DFT results

1. SrCaHgP2 in Cmc21, (110) surface, 12.3 Å film: HSE06 hybrid DFT calculated smallest direct gap 1.321 eV
2. zirconium titanium oxide Zr2TiO6 in P42/mnm, (1 0 1) surface plane, 8.5 Å slab: DFT (PBEsol) calculated smallest direct gap 3.773 eV
3. zinc metasilicate in Pnma, (1 0 0) surface plane, 9.8 Å slab: HISS calculated smallest direct gap 5.311 eV
4. beryllium zinc selenide BeZnSe2, film with its surfaces parallel to the (010) planes, film thickness ~8 Å, {110}-oriented with respect to the parent cubic axes, Te in place of the outermost Se: r2SCAN meta-GGA calculated smallest direct gap 1.710 eV
5. layered hexagonal MgMoN2, (11-20) surface plane, 5.8 Å slab: HSE06 hybrid DFT calculated smallest direct gap 0.445 eV
6. Ca2GeS4 in Fddd, (0 0 1) surface plane, 7.5 Å slab: HSE06 hybrid DFT calculated smallest direct gap 3.519 eV
7. PbCdZn2Se4 in I-4, (100) surface, 9.2 Å film: HISS calculated smallest direct gap 3.184 eV
8. tin zirconium selenide Sn2Zr3Se8 in C2/m, (1 1 0) surface plane, 13.3 Å slab: HSE06 hybrid DFT calculated smallest direct gap 1.332 eV
9. InGaAl3Sb5 in R3m, (11-20) surface, 6.6 Å film: HISS calculated smallest direct gap 0.958 eV
10. germanium dioxide in C2/m, (0 0 1) surface plane, 15.1 Å slab: DFT (PBEsol) calculated smallest direct gap 2.454 eV; vs observed: bulk GeO2 (rutile, P42/mnm): band gap 4.68 eV (10 K, optical absorption)
11. HfTi2SiC4 in P3m1, (11-20) surface, 6.7 Å film: HISS calculated smallest direct gap 1.852 eV
12. Ga3AlN2P2 in R3m, (11-20) surface plane, 8.8 Å slab: DFT (PBEsol) calculated smallest direct gap 0.470 eV
13. HfNH in F-43m, (1 1 0) surface plane, 7.0 Å slab: sX-LDA calculated smallest direct gap 2.317 eV
14. Cd4ZnSeTe4 in Cm, (010) surface, 8.9 Å film: HSE06 hybrid DFT calculated smallest direct gap 2.249 eV
15. scandium titanium oxide Sc2TiO5 in Cmcm: DFT (PBEsol) calculated smallest direct gap 3.292 eV
16. CaO2 in Pna21: HSE06 hybrid DFT calculated smallest direct gap 5.943 eV
17. YSiTe3 in P-31m, 2D sheet, number of layers: 2: HISS calculated smallest direct gap 2.041 eV, hole mass (harmonic mean over directions) 0.253 m_e
18. Zr2Sn3S3Se7 in Cm, sheet, 2 layers: HSE06+D3(BJ) calculated smallest direct gap 1.201 eV
19. sodium actinium telluride NaAcTe2, film with its surfaces parallel to the (11-20) planes, parent-cubic {110} orientation, with a thickness of about 9 Å: r2SCAN meta-GGA calculated smallest direct gap 2.068 eV
20. lanthanum silver oxide La3AgO6 in P2/m, (1 1 0) surface plane, 6.4 Å slab: DFT (PBEsol) calculated smallest direct gap 1.357 eV
21. magnesium zinc oxide MgZnO2 in Pmma, (1 0 0) surface plane, 10.6 Å slab: HSE06 hybrid DFT calculated smallest direct gap 4.046 eV; vs observed: MgZnO2 (alloy, P63mc): band gap 4.5 eV (film)
22. BaHOBr in Pnma: r2SCAN+rVV10 calculated smallest direct gap 5.100 eV
23. strontium tellurate in C2/c, (0 0 1) surface plane, 8.2 Å slab: DFT-LDA calculated smallest direct gap 1.263 eV
24. Hg4ZnSe4Te in Imm2, (010) surface, 8.7 Å film: r2SCAN meta-GGA calculated smallest direct gap 0.755 eV